Computed values

| formula | space group | case | experimental value | method | result |
|---|---|---|---|---|---|
| SrCN2 | I4/mcm | - | SrCN2 (R-3m): volume = 17.12 Å³/atom (293 K, diffraction) | HSE | atomic volume 14.0 Å³/atom |
| Tl₂MgZnF₆ | No. 123 | - | - | r²SCAN | formation enthalpy -2.71 eV/atom |
| LaCuAs | No. 194 | - | - | r²SCAN | atomic volume 21.5 Å³/atom |
| Sr₃Sc₂O₅Br₂ | No. 139 | - | - | r²SCAN0 | atomic volume 17.7 Å³/atom |
| Ca₂NI | No. 166 | - | - | HSE | calculated smallest valence-to-conduction band separation at the same k-point 3.45 eV |
| LiCa3N5 | R3m | no spin | - | GGA-PBE | atomic volume 13.9 Å³/atom |
| Lu₂Hf₄O₁₁ | No. 12 | - | - | r²SCAN | calculated Eg 3.97 eV |
| Mn₅PdGa₃ | No. 2 | - | - | r²SCAN | ρ 7.53 g/cm3; energy above the lowest-energy combination of other phases 36 meV per atom; cohesive energy 3.46 eV/atom; density of states at the Fermi energy 0.44 per eV per atom |
| SrMnP₂ | No. 38 | transition: Néel | - | r²SCAN fit to orders | Curie-Weiss temperature from energy mapping -2527 K; spin-wave bandwidth (total-energy mapping method) 225 meV; spin-wave velocity (total-energy mapping) 44.7 km/s |
| half-Heusler TaIrSn | - | share: 15 | optical gap = 2.4 eV (diffuse reflectance) | HSE06 with 15% exact exchange | Eg (HSE06, α = 15%) 1.33 eV |
| Ag₂MgSnS₄ | No. 111 | - | - | r²SCAN | formation enthalpy -0.65 eV/atom |
| Pb₂HfTiO₆ | No. 99 | - | - | the Wannier-Mott model (on r²SCAN's masses and permittivity) | Wannier-Mott exciton binding energy 0.088 eV; exciton radius in the hydrogenic Wannier-Mott model 14.1 Å |